Q: What does PET-OMat-S (machine-learned potential) give for ZrZnSn2 (space group P4/mmm)?
A: The bulk modulus is 76 GPa.

Task: estimate the HSE06+BSE result for BeAg2I3Br (space group Cm).
Answer: refractive index at 589 nm with excitons 2.280

Q: What does r2SCAN+rVV10 give for boron monosulfide (space group Fmm2)?
A: The formation energy is -0.5 eV per atom.

Task: estimate the PET-MAD-S 1.6+D3(BJ) (machine-learned potential) result for Sc$_{2}$InN$_{3}$ (space group P$\bar{3}$m1) (pressurized to 2 GPa).
Answer: mean lattice thermal conductivity at 300 K 17.29 W/(m K), lattice thermal conductivity across the c axis at 300 K 18.47 W/(m K), lattice thermal conductivity along the c axis at 300 K 14.94 W/(m K) and mean lattice thermal conductivity at 300 K with a single isotope of each element 17.32 W/(m K)

Q: What does r²SCAN give for ordered NaBa$_{0.25}$Sr$_{0.75}$As (space group P$\bar{4}$3m)?
A: The calculated band gap is 1.6 eV.

Task: estimate the r²SCAN result for CuSnAsSe (space group R3m).
Answer: volume 24 Å³ per atom

Q: What does PBEsol give for Sn4SSeTe2 (space group R-3m) (on the lattice of Pb4SSeTe2) (remark: without LO-TO splitting)?
A: The highest zone-center phonon is 171 cm⁻¹.

Q: What does LDA give for MgZr$_{3}$N (space group Pm$\bar{3}$m)?
A: The calculated band gap is 0.0 eV.

Q: What does MS-B86bl give for IrPt$_{4}$ (space group I4/m)?
A: The volume is 15 Å³ per atom.

Q: What does PBEsol give for W$_{2}$MoGeC$_{4}$ (space group P3m1)?
A: The density of states within about 0.2 eV of the Fermi level is 0.502 states/eV per atom, the shear modulus (Hill average) is 56.27 GPa, the Young's modulus (Hill average) is 156.0 GPa, the elastic constant C11 is 297.2 GPa, the elastic constant C12 is 168.6 GPa and the elastic constant C13 is 183.3 GPa.

Task: estimate the optB88-vdW result for HfSn$_{3}$O$_{8}$ (space group P$\bar{4}$m2).
Answer: volume 14 Å³ per atom

Q: What does HSE06 give for CaAl2SiGeO8 (space group P3)?
A: The calculated band gap is 6.2 eV.

In experiments on PtO2 (P-3m1), the highest zone-centre phonon is 560 cm⁻¹ (α, Eg, highest of Raman-active modes only, Raman scattering).
Q: What does r2SCAN+D3(BJ) give for alpha-PtO2 (space group P-3m1) (remark: without LO-TO splitting)?
A: The highest zone-center phonon is 579 cm⁻¹.

Q: What does CHGNet 0.3.0 (machine-learned potential) give for Cu$_{2}$In (space group C2/c) ((010)-plane biaxial strain: +2.4%)?
A: The volume is 16 Å³ per atom.

Q: What does r²SCAN give for K$_{6}$F$_{4}$BrCl (space group C2/m)?
A: The static dielectric constant is 6.

Task: estimate the HSE06 result for Cs$_{2}$TeCl$_{2}$Br$_{4}$ (space group I4/mmm) (in the Rb$_{2}$TeCl$_{2}$Br$_{4}$ lattice).
Answer: calculated smallest direct gap 3.107 eV

Measurements on MgGeO3 (Pbca) find a static permittivity of 6.8 (polycrystal, microwave dielectric measurement).
Task: estimate the PBEsol result for magnesium metagermanate (space group R32).
Answer: static dielectric constant 12

Task: estimate the optB88-vdW result for Pb$_{3}$Hg$_{2}$SeTe$_{4}$ (space group R$\bar{3}$m).
Answer: formation energy -0.3 eV per atom

Q: What does SevenNet-l3i5 (machine-learned potential) give for ordered Zr$_{0.5}$Ti$_{0.5}$Si (space group Pmn2$_{1}$)?
A: The formation energy is -0.8 eV per atom.

Q: What does MACE-MPA-0 (machine-learned potential) give for Ta$_{4}$Ge$_{3}$P (space group C2)?
A: The bulk modulus is 163 GPa.

Task: estimate the BLYP result for ordered Cs$_{0.5}$Rb$_{0.5}$CaBi (space group P4mm).
Answer: elastic constant C13 9.07 GPa, elastic constant C33 19.84 GPa, elastic constant C44 5.20 GPa, Poisson's ratio (Hill average) 0.265, longitudinal speed of sound in a polycrystal 2.396 km/s and transverse speed of sound in a polycrystal 1.355 km/s

Q: What does PBEsol give for BaMgTe$_{2}$ (space group R3m)?
A: The lowest optical phonon at the zone centre (negative if imaginary) is 74.43 cm⁻¹, the mean electronic relative permittivity is 7.793, the long-wavelength refractive index (mean over directions) is 2.792 and the birefringence (extraordinary less ordinary index) is 0.199.

Task: estimate the SCAN+rVV10 result for Ti$_{3}$AsN (space group P6$_{3}$/mmc).
Answer: volume 14 Å³ per atom

As measured, unstrained BaRuO3 (9-layer polytype, R-3m) has a highest zone-centre phonon of 625 cm⁻¹ (single crystal, 300 K, Raman scattering).
Q: What does PBEsol give for 9R-barium ruthenate (+3.6% shear deformation between [1$\bar{1}$00] and [11$\bar{2}$0]) (remark: without LO-TO splitting)?
A: The highest zone-center phonon is 700 cm⁻¹.

Q: What does PBEsol+D3(BJ) give for CuAlSiO$_{4}$ (space group Imma)?
A: The calculated band gap is 0.2 eV.

Q: What does vdW-DF-cx give for InRh$_{2}$NiC (space group P4/mmm) (in the MgRh$_{2}$NiC lattice)?
A: The density of states within about 0.2 eV of the Fermi level is 0.709 states/eV per atom and the largest spin moment on one atom is 0.000 μB.

Q: What does PBEsol give for LaRuAsO (space group P4/nmm)?
A: The volume is 18 Å³ per atom.

Task: estimate the r²SCAN result for ordered Mg$_{0.5}$Zn$_{0.5}$Se (space group P3m1) (-1% strain applied along the [0001] axis).
Answer: mean transverse strain 0.280 %

Task: estimate the r2SCAN+D3(BJ) result for Ga$_{2}$AlP$_{2}$As (space group I$\bar{4}$m2) ((001)-plane biaxial strain: -1.5%).
Answer: energy relative to the unstrained cell 4.285 meV/atom and mean in-plane stress, positive in tension -2.203 GPa

Task: estimate the HSE06 result for BaNi2Ti2O7 (space group I4/mmm) (remark: not the ground state).
Answer: formation energy -2.6 eV per atom

Task: estimate the PBEsol result for NiCu$_{2}$Al (space group F$\bar{4}$3m) (in the PtCu$_{2}$Al lattice).
Answer: lowest optical phonon at the zone centre (negative if imaginary) 127.4 cm⁻¹

Task: estimate the PBEsol result for Pb$_{4}$MgSe$_{2}$Te$_{3}$ (space group R3m).
Answer: volume 30 Å³ per atom